* half-Heusler ScNiSb (space group F-43m): PBE lattice constant a 6.119 Å, density 6.533 g/cm³, mean distance to the nearest neighbour 2.650 Å [measured: a = 6.07 Å (X-ray diffraction)]